Computed values

Compound & Space group & observed & Theory & Volume [Å³ per atom] \\
\hline
PdTe$_4$ & Pmna & - & r2SCAN+rVV10 & 28 \\
NaCa2ScO4 & Cmmm & - & r²SCAN & 13 \\
CoBe$_2$Al$_4$ & Cmcm & - & r²SCAN & 13 \\
KAgTa$_2$Si$_4$O$_{14}$ & Pc & - & HSEsol & 14 \\
NaLi$_2$Ba$_4$AgB$_4$S$_{12}$ & Pc & - & HSE & 24 \\
Y2MoRu3 & R-3m & - & r²SCAN & 18 \\
Ag$_2$MgSnTe$_4$ & I-4 & - & r2SCAN+rVV10 & 33 \\
Ca$_4$MgAl$_{10}$C$_{10}$ & C2/m & - & r²SCAN & 13 \\
rock salt yttrium phosphide & Fm-3m & volume 22.69 Å³/atom (diffraction) & r²SCAN & 23 \\
TiS3 & P21/m & volume 18.12 Å³/atom (293 K, diffraction) & r2SCAN+rVV10 & 19 \\
xenotime yttrium phosphate & - & volume 11.94 Å³/atom (diffraction) & r²SCAN & 12 \\
BaCu$_2$SnTe$_2$Se$_2$ & P3$_1$21 & - & r2SCAN+rVV10 & 29 \\
vulcanite CuTe & Pmmn & volume 21.37 Å³/atom (diffraction) & optB86b-vdW & 23 \\
Rb$_2$Na$_2$Sn$_2$Sb$_2$BrCl & R3m & - & HSE06+D3 & 31 \\
Na2Si2O5 & P21/c & volume 12.80 Å³/atom (diffraction) & r²SCAN & 13 \\
(NO$_2$)B$_2$F$_7$ & C2 & - & r2SCAN+rVV10 & 12 \\
PbHfS$_3$ & Cmcm & PbHfS3 (Pnma): volume 23.40 Å³/atom (diffraction) & r2SCAN+rVV10 & 23 \\
NiSnO3 & R-3 & - & r2SCAN+U & 11 \\
scheelite-type YVO4 & I41/a & YVO4 (I41/amd): volume 13.28 Å³/atom (diffraction) & r2SCAN+rVV10 & 12 \\
ordered BeTe$_{0.8}$Se$_{0.2}$ & I-4 & - & r2SCAN+rVV10 & 21 \\
Be2SiO4 & I-4 & Be2SiO4 (R-3): volume 8.75 Å³/atom (298 K, diffraction) & r²SCAN & 9 \\
PbSiF6 & P-1 & - & r2SCAN+rVV10 & 12 \\
BaMn$_2$VO$_4$(AsO$_4$) & R3 & - & r2SCAN+U & 13 \\
Li5Nb5WO18 & P3 & - & r2SCANh & 11 \\